{"compound": "α-quartz O2Si", "space_group": "P3121", "experiment": "highest zone-centre phonon = 1157 cm⁻¹ (1.5 K, infrared reflectivity fit)", "method": "Tersoff (force field)", "remark": "without LO-TO splitting", "highest phonon wavenumber at q = 0 (without LO–TO splitting) [cm-1]": 1228}
{"compound": "alpha-Ga4GeO8", "space_group": "C2/m", "method": "DFT-LDA", "hole effective mass (harmonic mean over directions) [m0]": 3.157}